crystal, space group, system, lab value, method, remark, result
β-gallium oxide, -, "(100) surface, 17.9 Å thick", -, PBE, doubtful: it includes the strain energy of another functional's geometry, surface energy per unit area 0.43 J m-2
Ni₄SiGeO₈, F-43m, -, -, PBE+U, doubtful, total magnetic moment per atom 0.57 Bohr magnetons per atom
chromium monosilicide, P2₁3, "(001) surface, 4.5 Å thick", -, PBE, doubtful, DOS near EF (about ±0.2 eV) 0.590 states/eV per atom
In₂Ga₄As₅Sb, P3m1, -, -, r2SCAN, -, unit cell dimension a 4.162 Å; lattice parameter c 20.55 Å
ordered PbS₀.₅Se₀.₅, R-3m, "(11-20) surface, 8.5 Å thick", "bulk PbS0.5Se0.5 (alloy, Fm-3m): band gap = 0.33 eV (300 K)", HSE06, -, calculated minimum direct band gap 1.822 eV
ordered Hf₀.₅Zr₀.₅O₂, Pc, "neutral O vacancy (site 4 of 4), 24-site supercell", -, HSE06@PBE, -, calculated largest gap near EF 3.249 eV; calculated HOMO-LUMO gap 2.123 eV
Fe2AlB2, Cmmm, "(100) surface, 7.2 Å film", -, PET-OMat-S (machine-learned potential), -, surface energy per unit area 2.82 J m-2
W2MoSi6, C222, "(001) surface, 13.2 Å film", -, SCAN, -, work function φ 4.30 eV
K4ZnAsP, R3m, -, -, PBE, doubtful, orientationally averaged effective hole mass (harmonic average) 2.272 m₀
AuGa, -, "(001)-cut slab, roughly 9 angstroms thick", -, LDA, -, work function φ 4.51 eV
barium disilicide, Pnma, "substitutional In impurity at the Si site (site 3 of 3), substitution level 1/16", -, PET-OMat-S+D3(BJ) (machine-learned potential), -, energy of substitution 0.56 eV
ordered Zr₀.₅Ti₀.₅N, Pmmn, "(010) surface, 8.8 Å thick", -, PBE, -, DOS near EF (about ±0.2 eV) 0.415 states/eV per atom
LaYGeI₂, R3m, "isolated sheet, 2-layer stack", -, LDA, -, energy of cleavage 0.13 J m-2
HfTi4N5, Immm, "(001) surface, 22.7 Å film", -, PBEsol, -, surface energy per unit area 2.95 J m-2
CaZrNb₂O₈, C2, "neutral O vacancy (site 1 of 4), 24-atom cell, chemical potentials of the pure elements", -, SevenNet-0 (machine-learned potential), -, formation energy E_f 5.41 eV
InAl₂P₃, P3m1, "(11-20) surface, 5.9 Å thick", -, PBEsol, -, surface energy per unit area 0.90 J m-2
MoPt, -, "(001) film, about 10 Å thick ({10-10} on the underlying hexagonal axes), with Ge for the outermost Pt", -, PBE, -, DOS near EF (about ±0.2 eV) 0.676 states/eV per atom
Ti₈N₅, P-4m2, "substitutional F impurity at the N site (site 2 of 4), substitution level 1/10", -, r2SCAN, -, unit cell dimension a 4.213 Å; lattice parameter c 8.586 Å; average nearest-neighbor distance at the 6-coordinate dopant site 2.213 Å; change in cell volume per atom 1.116 %
NbZr₃O₈, Pmm2, -, -, r2SCAN, doubtful, DOS near EF (about ±0.4 eV) 0.296 states/eV per atom
ZrWMo₂Si₄, Pmm2, "substitutional Ag impurity at the W site, substitution level 1/4", -, r2SCAN, -, unit cell dimension a 3.216 Å; lattice parameter b 7.539 Å; lattice parameter c 5.184 Å; average nearest-neighbor distance at the 6-coordinate dopant site 2.583 Å; change in cell volume per atom 0.235 %
molybdenum, -, "(110)-cut slab, approximately 9 Å thick, with Ag on the outermost Mo sites", -, PBE, -, DOS near EF (about ±0.2 eV) 0.598 states/eV per atom
thenardite (Na2SO4), Fddd, "(010) surface, 9.5 Å film", -, WC, -, electron affinity χ 1.33 eV
CuAu-ordered InGaP2, P-4m2, "neutral In vacancy, 32-atom cell, from the pure elements", -, PBE+D3, doubtful: it includes the strain energy of another functional's geometry, formation energy E_f 4.15 eV
lithium osmate, R-3c, "(11-20) surface, 10.2 Å thick", -, PBE, -, work function φ 5.30 eV